Task: estimate the PBE0@PBE result for cubic perovskite PbSnO3 (space group Pm-3m) (on the lattice of BaSnO3).
Answer: calculated band gap 3.3 eV
Measurements on unstrained PbSnO3 (Fd-3m) find a band gap of 2.8 eV (powder, UV-vis diffuse reflectance).

Task: estimate the vdW-DF-C09 result for hexagonal VZrRuN3 (space group P-6) (remark: doubtful: it includes the strain energy of another functional's geometry).
Answer: formation energy -0.9 eV/atom

Task: estimate the LAK result for KNbO2S (space group P4mm) (remark: doubtful: it includes the strain energy of another functional's geometry).
Answer: formation energy -2.3 eV/atom

Q: What does DFT (PBE) give for cubic CoAl (cobalt aluminide) (space group Pm-3m) (fixed RuAl cell)?
A: The net magnetic moment is 0.0 μB/atom.

Q: What does DFT (PBE) give for tetragonal La2CrO6 (space group I-42m) (fixed La2MoO6 cell) (remark: doubtful)?
A: The mean distance to the nearest neighbour is 2.019 Å and the mean distance from the Cr site to its 4 nearest neighbours is 1.663 Å.

Task: estimate the SevenNet-0+D3(BJ) (machine-learned potential) result for BaSrZrSnO6 (space group P42/mmc).
Answer: formation energy -2.9 eV/atom

Task: estimate the DFT (PBE) result for rhombohedral Li2TaNbO6 (space group R3).
Answer: volume 11 Å³/atom

Q: What does DFT (PBE) give for tetragonal PtCuAl2 (space group P4/mmm)?
A: The volume is 14 Å³/atom.

Task: estimate the DFT (PBE) result for monoclinic Ta3VN4O4 (space group Cm).
Answer: calculated band gap 1.2 eV

Q: What does GFN1-xTB (tight binding) give for PbC11 (space group P-6m2)?
A: The lowest optical phonon at the zone centre (negative if imaginary) is -1084 cm⁻¹.

Task: estimate the DFT (PBEsol) result for Sc2TiSiO7 (space group Cm) (+0.5% uniaxial strain along [100]) (remark: doubtful).
Answer: hole mass (harmonic mean over directions) 4.913 m_e

Task: estimate the GLLB-SC result for Ta2O5 (space group Cmmm) (+2% biaxial strain in the (100) plane) (remark: doubtful).
Answer: mean electron effective mass 0.59 m_e

Q: What does rVV10 give for GaGe2SbTe5 (space group P3m1) (+1.5% biaxial strain in the (0001) plane, other dimensions held)?
A: The mean distance to the nearest neighbour is 2.987 Å, the shortest distance from Ge to its first shell of neighbours is 2.980 Å and the longest distance from Ge to its first shell of neighbours is 3.128 Å.

Q: What does optB88-vdW give for Pb2HfTiO6 (space group P4/mmm)?
A: The calculated band gap is 1.7 eV.

Q: What does PET-OMAD-S (machine-learned potential) give for rhombohedral Ga2TeS (space group R-3m)?
A: The lowest optical phonon at the zone centre (negative if imaginary) is 79.03 cm⁻¹.

Q: What does DFT-LDA give for Ti2V2CN (space group I-4m2)?
A: The volume is 12 Å³/atom.

Q: What does DFT-LDA give for orthorhombic Hf3Co2Si3 (space group Cmcm)?
A: The calculated band gap is 0.0 eV.

Task: estimate the rSCAN result for tetragonal BaC2 (barium carbide) (space group I4/mmm) (fixed SrC2 cell).
Answer: lowest optical phonon at the zone centre (negative if imaginary) 143.2 cm⁻¹

Q: What does MACE-MPA-0 (machine-learned potential) give for tetragonal CuCo4Ni3 (space group P-4m2)?
A: The elastic constant C44 is 139.0 GPa, the Poisson's ratio (Hill average) is 0.281, the longitudinal speed of sound in a polycrystal is 6.201 km/s, the transverse speed of sound in a polycrystal is 3.425 km/s and the elastic Debye temperature is 509.4 K.

Task: estimate the vdW-DF-cx result for monoclinic AgSbCl4 (space group C2/m) (ε_biax = +2% in the (100) plane) (remark: doubtful).
Answer: mean electron effective mass 0.82 m_e

Task: estimate the DFT (PBEsol) result for tetragonal ZrNbCN (space group P4/mmm).
Answer: density of states within about 0.2 eV of the Fermi level 0.357 states/eV per atom and mean Fermi velocity 7.897 10⁵ m/s

Q: What does PBE+D3(BJ) give for trigonal CuIn2 (space group P-3m1) (external pressure of 4 GPa)?
A: The volume is 19 Å³/atom.

Task: estimate the BLYP result for CoNi7Al8 (space group Pmmm).
Answer: net magnetic moment 0.0 μB/atom

Q: What does DFT (PBE) give for orthorhombic HfZrTiN3 (space group Imm2) (ε_biax = -1.6% in the (001) plane)?
A: The longest distance from Ti to its first shell of neighbours is 2.216 Å and the strain normal to the (001) plane is 1.199 %.

Q: What does r2SCAN+D3(BJ)-ATM give for Li3LaBi2 (space group P-3m1)?
A: The volume is 24 Å³/atom.
Measurements on it find a volume of 24.06 Å³/atom (200 K, diffraction).

Task: estimate the DFT (PBE) result for orthorhombic Lu2Rh2NiGe5 (space group Ibam).
Answer: formation energy -0.7 eV/atom

Q: What does GFN1-xTB (tight binding) give for tetragonal SiGe (space group I-4m2) (ε_biax = -1.6% in the (001) plane) (remark: without LO-TO splitting)?
A: The highest zone-center phonon frequency is 445 cm-1.
As measured, Si0.5Ge0.5 (diamond-type random alloy, Fd-3m) has a highest zone-centre phonon of 490 cm⁻¹ (film, 300 K, Raman scattering).

Q: What does DFT-LDA give for akimotoite (MgSiO3) (space group R-3)?
A: The calculated band gap is 5.7 eV.
Measurements on MgSiO3 (enstatite, Pbca) find a band gap of 8.8 eV (300 K, normal-incidence specular reflectance).

Task: estimate the SCAN result for tetragonal YPO4 (yttrium phosphate) (space group I4_1/amd) (fixed YAsO4 cell).
Answer: calculated smallest direct gap 5.963 eV
In the lab, unstrained YPO4 (I41/amd) shows a band gap of 8.1 eV.

Q: What does GW (G0W0@PBE) give for tetragonal ScInN2 (space group P4/mmm) (uniaxial [001] strain of +3%)?
A: The calculated band gap is 1.0 eV.

Q: What does DFT (PBEsol) give for tetragonal MnFeCo3Ni3 (space group P4mm) (uniaxial [110] strain of +2%)?
A: The volume is 11 Å³/atom.

Q: What does rigid-ion Morse (force field) give for BaSrTi2O6 (space group P4/mmm) (at 3 GPa)?
A: The volume is 12 Å³/atom.